Calculated properties

At the r2SCAN+rVV10 with HSE06 band edges level, the OsP2(101)/Ge(110) interface, coincidence cell 3 shows a valence offset (film less substrate) of -0.521 eV and a conduction offset (film less substrate) of 0.185 eV.
According to r2SCAN, copper containing dissolved nitrogen at 800 kelvin has a free energy of segregation to grain boundaries of -0.580 eV, a segregation energy at the deepest site of -0.872 eV and a volume added per dissolved atom of 9.88 Å³.
At the r2SCAN+rVV10 level, CuGaS2(101) covered by Ag3PS4(010) shows a work of separation of 0.406 J/m², a shortest distance across of 2.20 Å and an interface dipole of 0.251 eV.
At the r2SCAN+rVV10 with HSE06 band edges level, Ag(110)/Sr2Nb2O7(010) (remark: this method failed a lab check: a barrier's change between two metals on one substrate) shows an electron barrier of 0.0878 eV and a hole barrier of 3.96 eV.
According to r2SCAN+rVV10 with HSE06 band edges, the ScPtSb(100)/Ca4Sb2O(001) interface has a valence offset (film less substrate) of 1.39 eV and a conduction offset (film less substrate) of 0.802 eV.
At the r2SCAN+rVV10 with HSE06 band edges level, the rhombohedral InSe(0001)/CaAl4O7(100) interface shows a valence offset (film less substrate) of 1.41 eV and a conduction offset (film less substrate) of -3.34 eV.
According to r2SCAN+rVV10, SiC2N4(100) covered by KDyS2(0001) has a work of separation of 0.336 J/m², a shortest distance across of 2.76 Å and an interface dipole of -3.86 eV.
According to r2SCAN, a CoSr gate electrode on ZrO2 (remark: a learned potential made the glass) has a work function of the parted electrode of 2.68 eV and a unrelaxed work of separation of 2.64 J/m².
At the r2SCAN level, Re3Ba on amorphous HfO2 (remark: a learned potential made the glass) shows a work function of the parted electrode of 2.38 eV and a unrelaxed work of separation of 1.80 J/m².
According to r2SCAN+rVV10, tetragonal YSi2(001) covered by ScAl3(100) has a work of separation of 2.81 J/m², a shortest distance across of 2.57 Å and a contact potential of -0.888 eV.
According to HSE06 with r2SCAN's spin-orbit shift, a PtSe2/PtSTe van der Waals heterostructure has a computed lower sheet's gap of 1.23 eV and a computed upper sheet's gap of 1.74 eV.
According to r2SCAN+rVV10, CuBSe2(110) covered by RuAl(100) has a shortest distance across of 1.98 Å and an interface dipole of -0.133 eV.
According to r2SCAN, Al/AlGaSb2(110) has an interface energy of 0.945 J/m².
According to r2SCAN+rVV10, MgS(100) covered by HfS3(001), coincidence cell 2 has a work of separation of 0.381 J/m², a shortest distance across of 3.08 Å and an interface dipole of -0.568 eV.
According to G0W0@r2SCAN, LiGeS2 [P-1] (start: r²SCAN) has a least direct gap by G0W0 from r2SCAN of 3.63 eV and an excess of the least direct gap over the band gap by G0W0 from r2SCAN of 0.00 eV.
According to r2SCAN, Ti6Zn5In [Immm] has a bulk modulus of 112 GPa.
According to r2SCAN+rVV10, W2B(101) covered by tetragonal MoO2(101) has a work of separation of 3.87 J/m² and a shortest distance across of 1.93 Å.
At the r2SCAN+rVV10 level, cubic TaN(100) covered by NiSb2(101) shows a work of separation of 1.72 J/m², a shortest distance across of 2.83 Å and a contact potential of 1.68 eV.
At the r2SCAN+rVV10 with HSE06 band edges level, the HgF2(110)/Si(110) interface, coincidence cell 4 shows a valence offset (film less substrate) of -2.25 eV and a conduction offset (film less substrate) of -0.876 eV.
According to r2SCAN, monoclinic ZrO2 [P21/c] has a volume of 11.8 Å³/atom. As measured, it has a volume of 11.73 Å³/atom (298 K, diffraction).
At the r2SCAN+rVV10 with HSE06 band edges level, Cmc21 Ge2ON2(100) on C2/c LuNbO4(110) shows a valence offset (film less substrate) of -0.0762 eV and a conduction offset (film less substrate) of -0.821 eV.
According to r2SCAN+rVV10, GeSe(001) covered by NdS(100) has a shortest distance across of 2.90 Å and an interface dipole of -1.82 eV.
At the r2SCAN+rVV10 level, SrTiO3(100) covered by Ni3S2(10-11) shows a shortest distance across of 2.06 Å and an interface dipole of 2.74 eV.
According to r2SCAN+rVV10, CaMg2As2(0001) covered by hexagonal NbN(10-11) (remark: this method failed a lab check: work of separation) has a work of separation of 2.10 J/m².
According to r2SCAN+rVV10 with HSE06 band edges, V8N(110)/Ba2PdF6(100), coincidence cell 2 (remark: this method failed a lab check: a barrier's change between two metals on one substrate) has an electron barrier of 1.28 eV and a hole barrier of 2.74 eV.
According to r2SCAN+rVV10, Si2CN4(100) covered by SnTe(100) has a work of separation of 0.732 J/m², a shortest distance across of 2.20 Å and an interface dipole of -0.983 eV.
According to r2SCAN+rVV10, Ca3VN3(001) covered by Ca(110) has a shortest distance across of 2.38 Å and an interface dipole of 0.303 eV.
At the r2SCAN+rVV10 with HSE06 band edges level, the Ba2NF(01-12)/CaMg2Bi2(0001) interface, coincidence cell 2 shows a valence offset (film less substrate) of -0.265 eV and a conduction offset (film less substrate) of 1.00 eV.
According to r2SCAN+rVV10, cubic CdS(110) covered by MgPd(110) has a shortest distance across of 2.48 Å and an interface dipole of -0.375 eV.
According to r2SCAN, a CaZr gate electrode on HfSiO4 (remark: a learned potential made the glass) has a work function of the parted electrode of 2.71 eV and a unrelaxed work of separation of 2.77 J/m².
At the r2SCAN level, VCo4Ga3 [I4/mmm] shows a bulk modulus of 187 GPa.
At the r2SCAN+rVV10 level, GaAs(110) covered by Ba2MgWO6(110) shows a work of separation of 0.698 J/m², a shortest distance across of 1.94 Å and an interface dipole of -1.32 eV.